Simulation summary

Q: What does HISS give for B2 nickel monoaluminide?
A: The near-Fermi-level density of states (DOS, window half-width ≈ 0.2 eV) is 0.274 states/eV per atom and the Fermi velocity averaged over the Fermi surface is 10.51 10⁵ m/s.

Q: What does vdW-DF3-opt1 give for PdNiSn4 (P4/mmm)?
A: The calculated Eg is 0.00 eV.

Task: estimate the DFT-PBEsol result for trigonal WInAlO6 (P312).
Answer: mh* (harmonic average over directions) 0.921 m0, VRH shear modulus G 127.5 GPa, Young's modulus E in the Hill approximation 322.7 GPa, highest zone-center phonon frequency of the computed cell 830.9 cm-1, mixing enthalpy with respect to P-31m Al2WO6 and P-31m In2WO6 33.20 meV atom⁻¹ and ν (Hill average) 0.265

Task: estimate the DFT-HSE06 result for cubic Sn2La6ON (Fm-3m).
Answer: mean atomic volume 26.1 Å^3/atom

Q: What does DFT-r2SCAN give for hexagonal RhMo3 (P63/mmc)?
A: The mean atomic volume is 15.2 Å^3/atom.

Task: estimate the WC result for Fr2Tl2I3Br (Pm).
Answer: calculated Eg 2.89 eV

Q: What does MS-B86bl give for hexagonal barium disilicide (BaSi2) (P6/mmm) (under biaxial strain of -2% in the (11-20) plane)?
A: The mean atomic volume is 24.4 Å^3/atom.
As measured, unstrained BaSi2 (P6/mmm) has a volume of 26.87 Å³/atom (diffraction).

Q: What does DFT-HSE06 give for orthorhombic Ga2In2LuN5 (Imm2)?
A: The CBM effective mass is 0.16 m0.

Task: estimate the PET-OMat-S (machine-learned potential) result for tetragonal AlPdMg5 (P4/mmm).
Answer: mean atomic volume 20.7 Å^3/atom

Q: What does CHGNet 0.3.0 (machine-learned potential) give for monoclinic SnCdS2 (C2/m) (under biaxial strain of -2.4% in the (001) plane)?
A: The strain energy is 3.084 meV atom⁻¹ and the average in-plane normal stress (+ tensile, − compressive) is -0.873 GPa.

Task: estimate the rVV10 result for AlSeCl7 (P1) (at 2 GPa) (remark: without LO-TO splitting).
Answer: highest-frequency Γ mode without LO–TO splitting 522 cm-1

Q: What does DFT-PBEsol give for cubic barium fluoride (initial structure: fluorite) (remark: without LO-TO splitting)?
A: The highest-frequency Γ mode without LO–TO splitting is 243 cm-1.
In the lab, it shows a highest zone-centre phonon of 240.9 cm⁻¹ (fluorite, single crystal, 300 K, Raman spectroscopy).

Q: What does DFT-PBEsol give for tetragonal Cd2MgSTe2 (I-4m2)?
A: The formation enthalpy is -0.58 eV atom⁻¹.

Q: What does MACE-MPA-0 (machine-learned potential) give for orthorhombic CuTa5 (Cmmm)?
A: The B0 is 190 GPa.

Q: What does DFT-r2SCAN give for orthorhombic SnWO4 (Pnna) (under biaxial strain of +1.5% in the (001) plane)?
A: The strain energy is 3.038 meV atom⁻¹ and the average in-plane normal stress (+ tensile, − compressive) is 2.339 GPa.

Q: What does DFT (LDA) give for manganese aluminum boride MAB phase (Cmmm) (uniaxial [100] strain of +2%)?
A: The net spin moment is 0.11 μB/atom.